First-principles data

CuVO3 in Im-3 by r²SCAN (remark: has imaginary modes; without LO-TO splitting) => highest optical phonon frequency at Γ 599 cm^-1
BiMg2SbO6 in R3 by r²SCAN (remark: without LO-TO splitting) => highest optical phonon frequency at Γ 668 cm^-1
Zn3(AsO4)2 in P21/c by r²SCAN (remark: without LO-TO splitting) => highest optical phonon frequency at Γ 902 cm^-1
K2PtCl6-type Rb2TeCl6 by r²SCAN+rVV10 (remark: without LO-TO splitting) => highest optical phonon frequency at Γ 297 cm^-1 [experimental value: highest zone-centre phonon 300 cm⁻¹ (powder, Raman)]
Sr2AlGeAs in P2_1/m by r²SCAN+rVV10 (remark: without LO-TO splitting) => highest optical phonon frequency at Γ 405 cm^-1
orthorhombic perovskite TbScO3 by r²SCAN (remark: without LO-TO splitting) => highest optical phonon frequency at Γ 669 cm^-1
Nd2AlO3N in I4mm by r²SCAN (remark: without LO-TO splitting) => highest optical phonon frequency at Γ 711 cm^-1
Rb2ZnGeSe4 in I-42m by r²SCAN+rVV10 (remark: without LO-TO splitting) => highest optical phonon frequency at Γ 284 cm^-1